Calculated properties

1. IrNi7Ge2Si6 in Pm, ε_biax = +1% in the (001) plane: GGA-PBE atomic volume 13.0 Å3/atom
2. Pb2ScNbO6 in P4/mmm: rSCAN atomic volume 13.5 Å3/atom
3. PbSiGe2 in P-4m2, ε_biax = -1% in the (001) plane: GGA-PBEsol atomic volume 25.6 Å3/atom
4. NaYF4 in R-3m: LDA atomic volume 12.8 Å3/atom
5. SnO2 in P6222, at 6 gigapascals: PET-OMAD-S (machine-learned potential) atomic volume 18.6 Å3/atom [measured: SnO2 (P42/mnm) at ambient pressure: volume = 11.91 Å³/atom (diffraction)]
6. SbInSe2Te in R3m: PET-OMAD-S+D3(BJ) (machine-learned potential) atomic volume 25.5 Å3/atom
7. zinc blende GaAs, ε_[111] = -4.5%, uniaxial: GFN1-xTB (tight binding) atomic volume 23.5 Å3/atom [measured: unstrained GaAs (F-43m): volume = 22.59 Å³/atom (diffraction)]
8. wurtzite InAs in P63mc: RPBE atomic volume 31.1 Å3/atom [measured: InAs (F-43m): volume = 27.79 Å³/atom (diffraction)]
9. rhombohedral perovskite LaAlO3, at 3 gigapascals: PBE+D3 atomic volume 10.8 Å3/atom [measured: LaAlO3 (R-3c) at ambient pressure: volume = 10.85 Å³/atom (diffraction)]
10. Na2Te in P63/mmc: r²SCAN atomic volume 27.8 Å3/atom [measured: Na2Te (Fm-3m): volume = 32.42 Å³/atom (diffraction)]
11. BaAl2ZrO6 in R32: rigid-ion Morse (force field) atomic volume 10.9 Å3/atom
12. ZrMn6Ge6 in P6/mmm: GGA-PBE atomic volume 14.2 Å3/atom [measured: volume = 14.27 Å³/atom (diffraction)]
13. TaW2N3 in P-62c, ε_biax = +2.4% in the (0001) plane: GGA-PBE atomic volume 10.9 Å3/atom
14. VO2 in I4/mmm: GGA-PBEsol atomic volume 23.2 Å3/atom [measured: VO2 (P21/c): volume = 9.79 Å³/atom (diffraction)]
15. Al6ScInN8 in R-3m, +1% biaxial strain in the (0001) plane: PET-OMAD-S+D3(BJ) (machine-learned potential) atomic volume 9.1 Å3/atom
16. SiO2 in C2: rigid-ion Morse (force field) atomic volume 17.9 Å3/atom [measured: SiO2 (P3121): volume = 12.62 Å³/atom (diffraction)]
17. YIn3Si2 in P6/mmm: PET-OMat-S (machine-learned potential) atomic volume 24.2 Å3/atom
18. CoPtPd in P3m1: EAM (force field) atomic volume 13.6 Å3/atom
19. antiperovskite Co4N: GGA-PBE atomic volume 10.4 Å3/atom
20. NbSn2S6 in P-3m1: rVV10 atomic volume 22.4 Å3/atom
21. VMnZn in Ama2: r²SCAN atomic volume 12.7 Å3/atom
22. HfZr3O8 in I-42m, ε_[110] = +1%, uniaxial: PET-OMat-S (machine-learned potential) atomic volume 11.5 Å3/atom
23. GdAu3Al7 in R-3c: r²SCAN atomic volume 17.9 Å3/atom [measured: volume = 17.76 Å³/atom (diffraction)]
24. CoAl2O4 in Fd-3m, -1.2% uniaxial strain along [110]: PET-OMat-S (machine-learned potential) atomic volume 9.7 Å3/atom